Simulation summary

We ran PET-OMat-S (machine-learned potential) on FeRh2Zn [P4/mmm] and found that its compression modulus is 177 GPa. We ran DFT-r2SCAN on orthorhombic LaInO3 [Pnma] (-1.2% biaxial strain in the (001) plane) and found that its hole conductivity effective mass (directional harmonic mean) is 1.012 m₀, its energy difference ΔE with respect to the unstrained lattice is 3.148 meV/atom and its average in-plane stress (tensile positive) is -2.837 GPa. When Cs₂FeSe₂ [No. 72] is calculated with r2SCAN+rVV10, the largest single-site spin moment (m_max) is 3.448 μ_B. We ran PET-OMat-S (machine-learned potential) on Pd₂Ni₁₃ [No. 2] and found that its V/N is 11.4 Å³ per atom. We ran DFT-r2SCAN on Sn₄N [No. 64] and found that its ΔEf is 0.45 eV atom⁻¹. We ran rMGGAC on WCr₂PtC [No. 123] (biaxially strained by -0.5% in the (001) plane) and found that its density of states within about 0.4 eV of the Fermi energy is 0.613 states/eV per atom and its largest single-site spin moment (m_max) is 2.258 μ_B. We ran PET-OMat-S (machine-learned potential) on Cu₂ZnSiSSe₃ [No. 8] (remark: without LO-TO splitting) and found that its highest Γ-point phonon frequency is 432 cm^-1. When RbHg₂GaTe₄ [No. 23] (constrained to the RbHg₂InTe₄ lattice) is calculated with evGW@r2SCAN, the calculated bandgap is 2.55 eV. We ran SevenNet-l3i5 (machine-learned potential) on BiGa2AlN4 [I-4] (remark: doubtful: the cell is unstable against strain in DFT) and found that its G_Hill is 45.20 GPa, its Young's modulus E in the Hill approximation is 123.2 GPa, its elastic stiffness constant C11 is 210.4 GPa, its elastic stiffness constant C12 is 125.1 GPa, its elastic stiffness constant C13 is 124.9 GPa and its elastic stiffness constant C33 is 182.7 GPa. When Na₂ScSbTe₄ [No. 10] is calculated with rMS-RPBEl, the calculated min. direct gap is 1.202 eV. We ran PBEsol+DMFT on Ni [No. 229] and found that its largest paramagnetic-state d-shell local moment at long times is 0.369 μ_B, its largest instantaneous d-electron local moment is 1.039 μ_B and its ratio of the quasiparticle effective mass to the band mass is 2.423. When C8H6P2O2Te4 [P-1] (at 1.5 GPa) is calculated with HSE03, the calculated bandgap is 0.00 eV. We ran MN15-L on ordered Zr₀.₅Ti₁.₅B [No. 2] (biaxially strained by +1.5% in the (100) plane) and found that its density of states within about 0.4 eV of the Fermi energy is 0.668 states/eV per atom. We ran PBEsol+D3(BJ) on stishovite (SiO₂) [No. 136] (remark: doubtful: it includes the strain energy of another functional's geometry) and found that its total energy with respect to the P3121 structure is -1.07 meV/atom. When Sr₂Lu₂O₅ [No. 123] is calculated with DFT-PBEsol, the calculated bandgap is 2.15 eV. When Sn2S3Se [C2/m] is calculated with PET-OMat-S+D3(BJ) (machine-learned potential), the ΔEf is -0.50 eV atom⁻¹. We ran DFT-PBEsol on MnRu₃ [No. 59] (biaxially strained by -1.2% in the (001) plane) and found that its calculated bandgap is 0.00 eV. When LaAlCl₆ [No. 5] is calculated with DFT (LDA), the calculated bandgap is 4.16 eV. We ran DFT-r2SCAN on Ga₂STe₂ [No. 44] ((100)-plane biaxial strain: +1.5%, cell clamped out of plane) and found that its hole conductivity effective mass (directional harmonic mean) is 0.453 m₀, its energy difference ΔE with respect to the unstrained lattice is 2.564 meV/atom and its average in-plane stress (tensile positive) is 0.983 GPa. We ran BEEF-vdW on Ca₂MnI₆ [No. 148] and found that its total magnetic moment per atom is 0.56 Bohr magnetons per atom. When Hg₂Sn₂STe₃ [No. 47] is calculated with DFT-HSE06, the density of states within about 0.2 eV of the Fermi energy is 0.249 states/eV per atom. When Cr₂B [No. 140] (at p = 3 GPa) is calculated with DFT (LDA), the density of states within about 0.2 eV of the Fermi energy is 0.846 states/eV per atom. We ran DFT-HSE06 on TaMoRh₈ [No. 65] (biaxially strained by +2% in the (001) plane) and found that its density of states within about 0.2 eV of the Fermi energy is 0.678 states/eV per atom, its energy difference ΔE with respect to the unstrained lattice is 12.89 meV/atom and its average in-plane stress (tensile positive) is 7.041 GPa. When wurtzite GaP [No. 186] (at p = 4 GPa) is calculated with DD-RSH-CAM, the calculated min. direct gap is 2.329 eV. As measured, GaP (P63mc) has a band gap of 2.19 eV (nanostructure, film, 10 K, photoluminescence excitation). When MoSSe [No. 6] is calculated with DFT-HSE06, the calculated bandgap is 1.24 eV. As measured, MoSSe (P3m1) has an optical gap of 1.68 eV (film, 1 layer, photoluminescence). When TlSe-type In₀.₅Ga₀.₅Se (uniaxially strained by +0.8% along [110]) is calculated with HISS, the V/N is 26.1 Å³ per atom. When Cs2FeSe2O6 [R-3m] is calculated with OFR2 (remark: doubtful), the CBM effective mass is 4.76 m₀. We ran vdW-DF2 on AgZnBi [No. 63] and found that its calculated bandgap is 0.00 eV. We ran DFT-HSE06 on Eu₄Sb₂O [No. 139] (biaxially strained by +2.4% in the (001) plane) and found that its calculated bandgap is 0.00 eV. When AgInSe₂ [No. 84] (uniaxially strained by +0.5% along [100]) is calculated with DFT-HSE06, the calculated min. direct gap is 3.559 eV, the hole conductivity effective mass (directional harmonic mean) is 1.061 m₀, the energy difference ΔE with respect to the unstrained lattice is 0.008 meV/atom and the uniaxial stress (tension positive) is 0.028 GPa. As measured, unstrained AgInSe2 (I-42d) has a band gap of 1.18 eV. When FeGa [No. 221] is calculated with rev-vdW-DF2 (remark: doubtful: it includes the strain energy of another functional's geometry), the ΔEf is -0.10 eV atom⁻¹. We ran DFT-r2SCAN on ordered Mg₀.₅Hg₀.₅Se [No. 8] and found that its V/N is 27.9 Å³ per atom.